Calculations on orthorhombic Li2CoO3 (space group Fdd2, no. 43) with r²SCAN+U yield a mean atomic volume of 7.9 Å^3/atom. With r²SCAN+rVV10, we obtain for GdBO3 (space group P21) a mean atomic volume of 11.6 Å^3/atom. In the lab, GdBO3 (P63/mmc) shows a volume of 12.60 Å³/atom (diffraction). With r²SCAN+U+rVV10, we obtain for AlMoO3 (space group R-3) a mean atomic volume of 10.1 Å^3/atom. With r2SCAN, we obtain for Na3Sc3Te2Se4 (space group R3m) a mean atomic volume of 25.0 Å^3/atom. Calculations on HfMo4Si3 (space group C2/m) with PBE yield a mean atomic volume of 15.1 Å^3/atom. Calculations on hexagonal Zr5Sn3B (space group P6_3/mcm, no. 193) with r2SCAN yield a mean atomic volume of 20.5 Å^3/atom. With r²SCAN+D4, we obtain for triclinic (H3PO)(PI3) (space group P1, no. 1) a mean atomic volume of 23.7 Å^3/atom. With r2SCAN, we obtain for orthorhombic BeB2ON2 (space group Cmc2_1, no. 36) a mean atomic volume of 6.3 Å^3/atom.